Computed values

crystal & symmetry & system & theory & remark & result & lab value \\
\hline
SrCaCu$_{2}$Se$_{4}$ & P4/mmm, No. 123 & - & GGA-PBEsol & - & calculated electronic band gap 0.00 eV & - \\
TiSi2 & Fm-3m & - & GGA-PBEsol & - & V/N 16.9 Å3/atom & TiSi2 (Fddd): volume = 14.14 Å³/atom (diffraction) \\
CdZnSe$_{2}$ & P3m1, No. 156 & shear strain of +1.5% between the [1-100] and [0001] directions & GGA-PBEsol & - & strain energy per atom 0.303 meV/atom; σ$_{shear}$ 0.253 GPa & - \\
GaInN2 & R-3m & - & LDA & - & V/N 10.8 Å3/atom & - \\
EuTe & Fm-3m, No. 225 & uniaxial ε_[111] = +2%, ε$_{⊥}$ = 0 & GGA-PBEsol & - & average distance from each atom to its closest neighbor 3.208 Å; minimum first-shell distance around Eu 3.208 Å; longest Eu–neighbour distance in the first coordination sphere 3.208 Å & - \\
PbZnTe$_{2}$ & I4/mcm, No. 140 & at a pressure of 1 GPa & AM05 & doubtful: the gap is so narrow that the bands may be crossed or inverted & calculated smallest direct gap 0.184 eV & - \\
RhCoAl$_{2}$ & P4/mmm, No. 123 & - & SCAN & doubtful: it includes the strain energy of another functional's geometry & ΔE$_{f}$ -0.97 eV per atom & - \\
Ru$_{7}$Rh$_{3}$ & P3m1, No. 156 & biaxially strained by +3% in the (10-10) plane, cell otherwise fixed & GGA-PBEsol & - & calculated electronic band gap 0.00 eV & - \\
Sc$_{4}$InN$_{5}$ & R-3m, No. 166 & biaxially strained by +1.5% in the (10-10) plane, cell otherwise fixed & GGA-PBE & - & calculated electronic band gap 0.45 eV & - \\
ZrO2 & P42/nmc & +2.4% uniaxial strain along [001], other dimensions held & GW (G0W0 from PBE) & - & calculated electronic band gap 5.59 eV & unstrained ZrO2 (tetragonal, P42/nmc): band gap = 5.8 eV \\
W2MoSnS8 & P-6m2 & - & rev-vdW-DF2 & - & V/N 19.0 Å3/atom & - \\
orthorhombic PtSi & Pnma & +3.6% shear strain between [100] and [001] & GGA-PBE & - & calculated electronic band gap 0.00 eV & unstrained PtSi (B31, Pnma): band gap = 0 eV (a metal, no gap) \\
EuIn2SiGe & I4mm & - & r²SCAN & - & calculated electronic band gap 0.00 eV & - \\
Hf3GeO8 & P2/m & - & r²SCAN & - & average distance from the Ge site to its 6 nearest neighbors 1.947 Å & - \\
RbFeCl3 & P63/mmc & -2% biaxial strain in the (0001) plane & GGA-PBEsol & - & magnetization M 0.80 Bohr magnetons per atom & - \\
rhombohedral graphite (C) & R-3m & - & rev-vdW-DF2 & - & lowest Γ-point phonon frequency excluding acoustic modes (imaginary reported as negative) 854.8 cm^-1 & - \\
TaWTe$_{4}$ & - & two-dimensional structure & GGA-PBE & - & vacuum work function 4.90 eV & - \\
Y2ScAlO6 & P-6m2 & at 3 GPa & HSE & - & calculated smallest direct gap 4.924 eV & - \\
Mn$_{3}$PtO & P-4m2, No. 115 & +0.8% axial strain in the [110] direction & r²SCAN & - & avg. transverse strain ε$_{T}$ -0.226 % & - \\
zinc-blende AlP & - & (110)-plane biaxial strain: +0.8% & PBE0 & - & calculated electronic band gap 3.06 eV & unstrained AlP (zincblende, F-43m): band gap = 2.42 eV (300 K, indirect) \\
LaAl$_{2}$Ge$_{2}$ & P-3m1, No. 164 & - & PBE+SOC & - & calculated electronic band gap 0.00 eV & band gap = 0 eV (a metal, no gap) \\
BC2N & P2221 & - & GGA-PBE & - & orientationally averaged effective hole mass (harmonic average) 0.421 m0 & - \\
MoS$_{2}$ & - & two-dimensional structure, under an in-plane biaxial strain of +2.4% & r²SCAN & without LO-TO splitting & maximum zone-center phonon frequency (no LO-TO splitting) 458 cm^-1 & - \\
InGaAlN$_{3}$ & P6$_{3}$mc, No. 186 & - & r²SCAN & - & stiffness matrix element C13 97.59 GPa; stiffness matrix element C33 363.7 GPa; stiffness matrix element C44 73.01 GPa; ν$_{VRH}$ 0.283; empirically predicted hardness H$_{V}$ 13.47 GPa; v$_{L}$ (polycrystal) 7.212 km/s & - \\